{"compound": "L12 titanium trialuminide", "system": "+0.5% biaxial strain parallel to (001)", "method": "HSE06 hybrid DFT", "DOS within ~0.2 eV of E_F [states/eV per atom]": 0.495, "mean Fermi speed [10⁵ m/s]": 5.831, "E_strained − E_unstrained [meV per atom]": 0.493, "⟨σ_∥⟩ (tension positive) [GPa]": 1.084}
{"compound": "TaRuAs (tantalum ruthenium arsenide)", "space_group": "F-43m, #216", "method": "DFT (PBEsol)", "m_h* (harmonic average over directions) [m_e]": 0.623, "isotropic shear modulus μ (Hill approximation) [GPa]": 70.63, "Young's modulus (Voigt–Reuss–Hill average) [GPa]": 190.4, "elastic constant C11 [GPa]": 282.6, "elastic constant C12 [GPa]": 172.0}
{"compound": "ordered AlP0.25As0.5Sb0.25", "space_group": "Pmm2, #25", "method": "r2SCAN meta-GGA", "m_h* (harmonic average over directions) [m_e]": 0.349, "isotropic shear modulus μ (Hill approximation) [GPa]": 42.95, "Young's modulus (Voigt–Reuss–Hill average) [GPa]": 107.8, "isotropic Poisson ratio (VRH)": 0.254, "theoretical Vickers hardness (H_v, empirical model) [GPa]": 6.486}
{"compound": "Cd3In2GaAs3S3", "space_group": "Cm, #8", "method": "MACE-MPA-0 (machine-learned potential)", "isotropic shear modulus μ (Hill approximation) [GPa]": 20.40, "Young's modulus (Voigt–Reuss–Hill average) [GPa]": 54.30, "isotropic Poisson ratio (VRH)": 0.331, "longitudinal acoustic velocity (polycrystalline average) [km/s]": 4.064, "polycrystalline transverse sound velocity [km/s]": 2.042, "θ_D from elastic constants [K]": 227.0}
{"compound": "ordered Ge0.25Si0.75", "space_group": "P-3m1, #164", "method": "SCAN", "computed E_g^dir [eV]": 1.013}
{"compound": "SrWF6 (strontium tungsten fluoride)", "space_group": "P312, #149", "method": "PET-MAD-S 1.6 (machine-learned potential)", "remark": "without LO-TO splitting", "highest optical phonon frequency at Γ [cm^-1]": 640}
{"compound": "Ca2NiAuN (calcium nickel gold nitride)", "space_group": "P4/mmm, #123", "method": "SevenNet-l3i5 (machine-learned potential)", "heat of formation [eV/atom]": -0.66}
{"compound": "ZnHg2TeSSe", "space_group": "P21, #4", "method": "WC", "remark": "doubtful: it includes the strain energy of another functional's geometry", "heat of formation [eV/atom]": -0.34}
{"compound": "BaAgZnIn", "space_group": "R3m", "method": "optB88-vdW", "DOS within ~0.2 eV of E_F [states/eV per atom]": 0.766, "mean Fermi speed [10⁵ m/s]": 3.928}
{"compound": "LiTiPtTl", "space_group": "F-43m", "method": "DFT-LDA", "heat of formation [eV/atom]": -0.52}
{"compound": "SnSi11", "space_group": "Pmm2", "method": "r²SCANh", "computed bandgap [eV]": 0.81}
{"compound": "Ba2PtO4 (barium platinum oxide)", "space_group": "Pbam, #55", "method": "r²SCAN+rVV10", "remark": "doubtful: it includes the strain energy of another functional's geometry", "heat of formation [eV/atom]": -2.01}
{"compound": "LuHCl", "space_group": "R-3m, #166", "method": "vdW-DF-cx", "DOS within ~0.2 eV of E_F [states/eV per atom]": 0.148}
{"compound": "PdSe", "space_group": "P42/mmc", "system": "at 6 GPa", "method": "PBEsol+DMFT", "maximum PM-phase persistent d-shell moment [μB]": 0.004, "maximum instantaneous local moment of a d shell [μB]": 0.818, "quasiparticle mass renormalization": 1.041}
{"compound": "WC-type niobium(III) nitride", "space_group": "P-6m2, #187", "method": "OFR2", "cell volume per atom [A^3/atom]": 10.8, "experiment": "volume 10.44 Å³/atom (diffraction)"}
{"compound": "K2LiP", "space_group": "R3m", "method": "DFT (PBEsol)", "remark": "without LO-TO splitting", "highest optical phonon frequency at Γ [cm^-1]": 296}